Crystal; Symmetry; System; Theory; Remark; Result; measured
MnFeSe2; P-4m2; -; sX-LDA; -; largest local spin magnetic moment μ_spin 4.469 Bohr magnetons; -
Rb2ScInBr6; R-3; -; optPBE-vdW; -; heat of formation -1.85 eV atom⁻¹; -
CaMnC2O6; R-3; -; r2SCAN+rVV10; -; volume per atom 11.0 Å³ per atom; -
FrCs2K3Br6; C2/m; -; PBEsol; -; bulk modulus K 14 GPa; -
Sn4SiGe3; Pmm2; -; PBEsol; -; lowest Γ-point phonon frequency excluding acoustic modes (imaginary reported as negative) 29.81 1/cm; -
Ti2RuAl3; P3m1; -; r2SCAN; -; "crystallographic density Dx 4.848 g/cm3; average nearest-neighbour interatomic distance 2.678 Å; unit cell dimension a 2.893 Å; lattice constant c 13.12 Å; Ru-site bond length averaged over the 12 nearest neighbours 2.722 Å"; -
ScBr2I; C2/m; -; PET-OMat-S+D3(BJ) (machine-learned potential); -; volume per atom 32.8 Å³ per atom; -
4H-silicon carbide; -; -; PBEsol; -; calculated VBM–CBM gap 2.11 eV; band gap 3.25 eV (4H, 300 K)
Ba4P2IBr; P2/m; -; PBEsol+SOC; -; volume per atom 37.4 Å³ per atom; -
Mg5ZnTe2SSe3; P1; -; AM05; -; heat of formation -0.99 eV atom⁻¹; -
Mg2GeSn; I4/mmm; -; LDA; -; "density of states within about 0.2 eV of the Fermi energy 0.383 states/eV per atom; average vF 11.74 10⁵ m/s"; -
Na2Hf2O5; C2/m; uniaxially strained by +0.75% along [100]; PBEsol; without LO-TO splitting; maximum zone-center phonon frequency (no LO-TO splitting) 802 1/cm; -
cubic indium nitride; -; pressurized to 7.5 GPa; PBEsol; without LO-TO splitting; maximum zone-center phonon frequency (no LO-TO splitting) 488 1/cm; InN (F-43m): highest zone-centre phonon 457 cm⁻¹ (film, Raman scattering)
ScHf2B6; P6/mmm; -; LDA; doubtful: it includes the strain energy of another functional's geometry; heat of formation -1.13 eV atom⁻¹; -
Ba2MgS2Cl2; I4/mmm; -; r2SCAN; -; volume per atom 27.9 Å³ per atom; -
Pt10PdAu; C2/m; -; EAM (force field); -; "polycrystalline transverse sound velocity 1.659 km/s; elastic-constant Debye temperature TD 225.9 K"; -
HfTiNbAu; P4mm; -; HSE06; -; heat of formation -0.23 eV atom⁻¹; -
La2Ag3In; Cm; -; SG4; -; density of states within about 0.2 eV of the Fermi energy 0.720 states/eV per atom; -
SrPdAg4; P-6m2; -; optB86b-vdW; -; heat of formation -0.27 eV atom⁻¹; -
HfPdGe2; P4/mmm; -; SevenNet-0 (machine-learned potential); -; "elastic stiffness constant C44 33.15 GPa; ν_VRH 0.401"; -
MgCd2Se3; Cmc2_1; -; HISS; without LO-TO splitting; maximum zone-center phonon frequency (no LO-TO splitting) 283 1/cm; -
YTeH; P6_3/mmc; -; PBEsol; -; "lowest Γ-point phonon frequency excluding acoustic modes (imaginary reported as negative) 97.62 1/cm; average ε∞ 10.81; polarization-averaged long-wavelength refractive index 3.287"; -
GaAl2BP4; R3m; -; r2SCAN; -; heat of formation -0.43 eV atom⁻¹; -
ScVF6; Fm-3m; -; PBEsol; -; magnetization M 0.25 μ_B/atom; -
YPt2Cu3; Imm2; -; PBEsol; -; "polycrystalline longitudinal sound velocity 4.394 km/s; polycrystalline transverse sound velocity 2.207 km/s; elastic-constant Debye temperature TD 295.9 K"; -
Pt4Pd4MgCd; C2/m; -; LAK; -; density of states within about 0.4 eV of the Fermi energy 0.898 states/eV per atom; -
Li4Se3S; P3m1; -; BLYP; without LO-TO splitting; maximum zone-center phonon frequency (no LO-TO splitting) 308 1/cm; -
InGa2AlAs4; R3m; -; LDA; -; volume per atom 23.6 Å³ per atom; -
Ti2AgCu; P4mm; -; PBEsol; -; lowest Γ-point phonon frequency excluding acoustic modes (imaginary reported as negative) 154.0 1/cm; -
Hf2SnTe3H6; Cm; -; r2SCAN; -; volume per atom 14.9 Å³ per atom; -
BeCu2GeS4; I-42m; -; HSE06; -; average electron effective mass 0.40 mₑ; -
CaSn2; P-3m1; -; vdW-DF2; without LO-TO splitting; maximum zone-center phonon frequency (no LO-TO splitting) 135 1/cm; -